DFT results

crystal	space group	system	theory	remark	result	expt.
Ga3MnAs4	I-42m, tetragonal	-	r²SCAN	-	bulk modulus B 67 GPa	-
B4CF8	I-4, tetragonal	-	rev-vdW-DF2	-	mass density 1.95 g/cc	-
CoSi	P2_1/c, monoclinic	-	r²SCAN	-	mass density 6.87 g/cc; energy above the lowest-energy combination of other phases 18 meV per atom; cohesive energy (E_coh) 5.14 eV/atom; DOS(E_F) 0.23 per eV per atom	CoSi (P213): density = 6.58 g/cm³
ThPt3	Pm-3m	(211) surface	r²SCAN	-	WF 4.06 eV	-
Fe2Mn9Th3B4	P6/mmm, hexagonal	-	r²SCAN	-	formation energy -0.15 eV/atom	-
Ru2Fe4O11	Cc, monoclinic	-	r2SCAN+U	-	site magnetic moment (max.) 3.85 μB; saturation magnetization 0.00 T	-
Pd2FeSb2	P-6m2, hexagonal	-	r²SCAN	-	magnetic moment 0.00 μ_B/atom	-
VNb2Se8S	P2_1/m, monoclinic	-	r2SCAN+rVV10	-	mass density 5.92 g/cc; cohesive energy (E_coh) 4.35 eV/atom; DOS(E_F) 0.16 per eV per atom	-
Zr3O(11-21) surface	P6/mmm, hexagonal	-	PBEsol	perhaps lowered by a distortion	surface energy 1.88 J/m2	-
In2SiO5	Pnnm, orthorhombic	-	r²SCAN	-	atomic volume 14.3 Å³/atom	-
ReBa2O4	I4/mmm, tetragonal	-	HSE06	-	site magnetic moment (max.) 1.33 μB; saturation magnetization 0.00 T	-
Ga3BiO6	P2_1/c, monoclinic	spin polarization neglected	r2SCAN+rVV10	-	atomic volume 11.2 Å³/atom	-
Co6B	P2_1/m, monoclinic	-	r²SCAN	-	atomic volume 10.1 Å³/atom	-
NiMn3Zr2	P6_3/mmc, hexagonal	-	r²SCAN	-	atomic volume 16.1 Å³/atom	-
ReInS3	P-1, triclinic	-	r2SCAN+rVV10	-	formation energy -0.67 eV/atom	-
MnLiF4	I4_1md, tetragonal	-	r2SCAN+U	-	mass density 3.43 g/cc; energy above the lowest-energy combination of other phases -12 meV per atom	-
InNiC	P3, trigonal	-	r²SCAN	-	formation energy -0.06 eV/atom	-
In3CuSi2	P-1, triclinic	-	r²SCAN	-	calculated band-gap energy 0.00 eV	-
ZnBiLaO4	P-1, triclinic	-	r2SCAN+rVV10	-	atomic volume 18.6 Å³/atom	-
Mg2TiCN4	C2/c, monoclinic	-	r2SCAN+rVV10	-	formation energy -1.18 eV/atom	-
HfGaSbO6	P321, trigonal	-	PET-MAD, harmonic, on a structure that the potential relaxed and DFT didn't	-	frequency of the softest zone-centre optic mode with a machine-learning interatomic potential (negative when imaginary) 107 cm-1; highest Γ-point phonon frequency without LO-TO splitting (machine-learning potential) 772 cm-1; lowest phonon frequency at cell-doubling wavevectors from a machine-learning potential (negative if imaginary) 71 cm-1; imaginary soft-mode frequency from an ML potential (most negative value, 0 if none) 0 cm-1; maximum phonon frequency (machine-learning potential) 788 cm-1; average phonon frequency from a machine-learning interatomic potential 384 cm-1	-
spinel Mg2GeO4	-	-	r²SCAN	-	modulus of rigidity (G) 109 GPa; Young's modulus (Y) 272 GPa	shear modulus = 110 GPa (spinel, single crystal, 298 K)
NaN3	R-3m, rhombohedral	-	r²SCAN	-	high-frequency dielectric constant ε_∞ (r2SCAN) 2.27	electronic permittivity = 2.2
CrScMnTe4	Imma, orthorhombic	-	r2SCAN+rVV10	-	magnetic moment 1.14 μ_B/atom	-
HfCO4	P2_1, monoclinic	-	r2SCAN+rVV10	-	calculated band-gap energy 4.71 eV	-
CuTe	P-3m1, trigonal	spin polarization neglected	r2SCAN+rVV10	-	formation energy -0.07 eV/atom	CuTe (Pmmn): formation enthalpy = -23.6 kJ/mol (powder, 298 K, emf)
CoFe3BaKAs4(010) surface	Ccc2, orthorhombic	-	r²SCAN	-	surface energy 0.64 J/m2	-
AlBe2MnNb2	Cmcm, orthorhombic	-	r²SCAN	-	site magnetic moment (max.) 3.24 μB; saturation magnetization 0.00 T; magnitude of the spin polarization at the Fermi level 0.00 %; energy change from FM to the most stable non-FM ordering -90.5 meV per magnetic atom	-
OsIr2O6	P4_2/mnm, tetragonal	-	r²SCAN	-	orientationally averaged coefficient of linear thermal expansion α_L at 300 K from fully quasiharmonic r²SCAN calculations 3.3 ppm/K; r²SCAN fraction of the positive part of CTE(300 K) compensated by modes with γ_i < 0 4 %	-
Co2Bi2O5	Pccn, orthorhombic	-	r2SCAN+U+rVV10	-	mass density 7.51 g/cc; energy above the lowest-energy combination of other phases 56 meV per atom	-
Li3In3Bi2	R-3m	(0001) surface	r²SCAN	-	surface energy 0.28 J/m2	-
Fe2NaO5	Cmcm, orthorhombic	-	r²SCAN	-	mass density 4.29 g/cc; energy above the lowest-energy combination of other phases 43 meV per atom; cohesive energy (E_coh) 4.50 eV/atom	-